With r²SCAN, we obtain for Fe3 Si2 Zr1 in #191 (no spin) a volume of 12.7 Å³ per atom.
With PBEsol, we obtain for Zr2AlN MAX phase a volume of 16.1 Å³ per atom.
Calculations on La3Pt4In7 in C2/m with r²SCAN yield a volume of 23.2 Å³ per atom.
Calculations on Ba1 Ge2 Li2 Mg2 in #166 with rev-vdW-DF2 yield a volume of 22.6 Å³ per atom. Experiment gives it a volume of 22.88 Å³/atom (298 K, diffraction).
With r²SCAN, we obtain for Sc1 Te2 in #12 a volume of 31.1 Å³ per atom.
Calculations on chalcopyrite-type NaPN2 with r²SCAN yield a volume of 10.7 Å³ per atom. When NaPN2 (I-42d) is measured, the volume is 10.78 Å³/atom (diffraction).
Calculations on ZrPtSn in F-43m with r²SCAN yield a volume of 21.6 Å³ per atom.
With r²SCAN+rVV10, we obtain for O1 P1 Y1 Zn1 in #166 a volume of 16.3 Å³ per atom.
Calculations on cadmium telluride with r²SCAN yield a volume of 35.2 Å³ per atom. As measured, it has a volume of 34.01 Å³/atom (diffraction).
Calculations on Mg2 O8 Ru3 in #12 with r²SCAN yield a volume of 11.0 Å³ per atom.
Calculations on Al1 Ho2 S1 in #166 with r²SCAN+rVV10 yield a volume of 22.9 Å³ per atom.
Calculations on Cu1 Pd6 U1 in #123 with r²SCAN yield a volume of 15.8 Å³ per atom.